Calculated properties

Task: estimate the r2SCAN result for tetragonal YOCl (space group P4/nmm).
Answer: enthalpy of formation -3.42 eV per atom
Measurements on YOCl (P4/nmm) find a formation enthalpy of -1005 kJ/mol (powder, 298 K, solution calorimetry in 4 N HCl).

Task: estimate the r2SCAN result for delta-Pd2Al3 (space group P-3m1).
Answer: theoretical density 6.14 g/cm³, ΔE vs. competing phases -43 meV per atom, cohesive energy per atom 4.60 eV per atom and density of states at the Fermi level 0.22 per eV per atom
Measurements on it find a density of 6.132 g/cm³ (X-ray).

Task: estimate the LDA result for B$_{6}$Sc$_{5}$ (space group P$\bar{6}$m2, hexagonal).
Answer: enthalpy of formation -0.74 eV per atom

Task: estimate the r2SCAN with spin-orbit coupling result for BiInSe$_{3}$ (space group R3m, rhombohedral).
Answer: proportion of conduction band edge spin polarization along one axis, r2SCAN meta-GGA 50 %, CB-edge spin splitting Δ$_{c}$ from r2SCAN 73 meV, r2SCAN spin splitting at the valence band maximum 91 meV, linear spin-splitting coefficient at the conduction band minimum (r2SCAN) 1.26 eV Å and valence-band-edge valley splitting calculated with r²SCAN 91 meV

Q: What does r2SCAN give for BaCsI$_{3}$ (space group P4/nmm, tetragonal)?
A: The ε$_{inf}$ is 3.48.

Q: What does a calculation of effective masses (r2SCAN on HSE06+D3's structure, without spin-orbit coupling) give for HgI$_{2}$ (space group Pnma, orthorhombic)?
A: The mean hole effective mass m$_{h}$* is 1.54 m₀, the DOS effective mass of electrons m$_{de}$ is 0.24 m₀, the electron effective mass in the lightest direction is 0.20 m₀, the electron effective mass in the heaviest direction is 0.30 m₀, the splitting between the lowest and next conduction bands at the conduction band minimum is 0.26 eV and the hole DOS mass is 3.17 m₀.
In the lab, HgI2 (phase not stated) shows a hole mass of 1.55 m_e (along c, polaron mass, at 5 K or lower, cyclotron resonance) and an electron mass of 0.39 m_e (along c, polaron mass, at 5 K or lower, cyclotron resonance).

Q: What does PBE give for NbPdSi (space group Pnma, orthorhombic)?
A: The current spin polarization P (majority minus minority) is 0.0 % and the plasma frequency anisotropy ω$_{p}$,max/ω$_{p}$,min is 1.07.

Task: estimate the HSE06 result for cubic CdO$_{2}$ (space group Pa$\bar{3}$, cubic).
Answer: theoretical band gap 3.17 eV

Q: What does r2SCAN give for CsAgICl (space group Cmc21)?
A: The theoretical band gap is 2.85 eV.

Q: What does r2SCAN+rVV10 give for GeLi$_{2}$Pb (space group Fm$\bar{3}$m, cubic)?
A: The average volume per atom is 18.5 A^3/atom.

Task: estimate the HSE06 result for Al$_{2}$GeS$_{2}$Si (space group P2$_{1}$/m, monoclinic).
Answer: theoretical band gap 1.16 eV

Task: estimate the HSE06 result for F$_{3}$NRbV (space group P4mm, tetragonal).
Answer: theoretical band gap 2.98 eV

Task: estimate the r2SCAN result for Ge$_{4}$Pt$_{2}$ThY (space group Immm, orthorhombic).
Answer: theoretical band gap 0.00 eV

Q: What does r2SCAN+D4 give for AlGeTe$_{3}$ (space group R$\bar{3}$, rhombohedral)?
A: The m$_{e}$* is 0.33 m₀.

Q: What does r2SCAN+rVV10 give for K2Na(BF4)3 (space group P21)?
A: The theoretical band gap is 8.70 eV.

Q: What does HSE06 give for BaCl$_{2}$FHg (space group I4/mmm, tetragonal)?
A: The theoretical minimum direct energy gap is 3.39 eV.